Simulation summary

| Formula | Space group | Case | observed | Functional | V/N [Å³/atom] |
|---|---|---|---|---|---|
| MgTaRh2 | P4/mmm | - | - | TPSS | 15.6 |
| RbAu₂PSe₄ | I222, #23 | at 1.5 gigapascals | - | HSE | 28.1 |
| B1 MgTe | - | +1% biaxial strain parallel to (001) | unstrained MgTe (P63mc): volume = 33.00 Å³/atom (diffraction) | GGA-PBEsol | 26.1 |
| Zr₃MoW₂Si₃ | Amm2, #38 | - | - | GGA-PBEsol | 16.4 |
| CaMoN₂ | P6₃/mmc, #194 | - | - | GGA-PBEsol | 11.0 |
| Sr₅MgS₆ | C2/m, #12 | -1.2% axial strain in the [010] direction | - | PET-OMat-S (machine-learned potential) | 26.1 |
| La2PtZn | Amm2 | - | - | r2SCAN+SOC | 26.3 |
| ilmenite-type ZnTiO₃ | - | -1.2% biaxial strain parallel to (0001) | - | r²SCAN | 10.2 |
| Zr₂AgAl | P4/mmm, #123 | +1% axial strain in the [110] direction | - | PET-OMAD-S (machine-learned potential) | 18.9 |
| CSe | Pnma, #62 | at 0.5 gigapascals | - | vdW-DF2 | 29.0 |
| AuRhO₂ | R3̄m, #166 | - | - | DFT-LDA | 12.3 |
| stannite Cu₂ZnGeSe₄ | I4̄2m, #121 | +2% biaxial strain parallel to (001) | unstrained Cu2ZnGeSe4 (I-42m): volume = 21.73 Å³/atom (diffraction) | MACE-MPA-0 (machine-learned potential) | 22.9 |
| YHfN₂ | R3̄m, #166 | - | - | PET-OMAD-S (machine-learned potential) | 12.6 |
| Ti₄GaB₂S | P6̄m2, #187 | - | - | r²SCAN | 14.0 |
| Ga₅PAs₃Sb | R3m, #160 | +2.25% axial strain in the [112̄0] direction | - | AM05 | 24.1 |
| K₃Lu₃Se₄S₂ | C2/m, #12 | - | - | PET-MAD-S 1.6 (machine-learned potential) | 27.1 |
| Mg₂CaI₆ | C2/m, #12 | - | - | r2SCAN+D3(BJ) | 36.6 |
| RbSr₂Ca₃ | P4/mmm, #123 | - | - | PBEsol+D3(BJ) | 46.6 |
| Mg₄Sc₄CoNi | Cmmm, #65 | - | - | HSE | 20.6 |
| Zr₂Ta₂SiGe | Imma, #74 | - | - | GGA-PBEsol | 18.0 |
| AlB₄As₅ | R3m, #160 | - | - | GGA-PBEsol | 15.2 |
| YRuCoB2 | I-4m2 | - | - | HSE | 13.1 |
| NbRh | P2/m, #10 | - | NbRh (P4/mmm): volume = 15.38 Å³/atom (diffraction) | r2SCAN+D3(BJ) | 15.4 |
| CaWO4 | I41/a | +3% uniaxial strain along [001] | unstrained CaWO4 (I41/a): volume = 13.03 Å³/atom (diffraction) | OFR2 | 13.0 |
| BaMg2PtSi | I4mm | - | - | HSE | 23.5 |
| SiO₂ | I4̄, #82 | - | SiO2 (P3221): volume = 12.57 Å³/atom (diffraction) | r2SCAN+D3(BJ)-ATM | 15.6 |
| HfPt2Se5Te | P3m1 | -0.8% biaxial strain in the (0001) plane | - | rVV10 | 24.2 |
| Al4NSb3 | I-42m | - | - | MACE-MPA-0 (machine-learned potential) | 23.4 |
| Ag₂ZnSiSe₃S | P1, #1 | - | - | GGA-PBEsol | 22.4 |
| ScGe | Cmcm, #63 | - | - | PET-OMAD-S (machine-learned potential) | 18.5 |
| HfZrO₄ | Cmmm, #65 | - | - | PET-OMAD-S (machine-learned potential) | 12.5 |
| zinc-blende BeSe | F4̄3m, #216 | - | - | WC | 17.0 |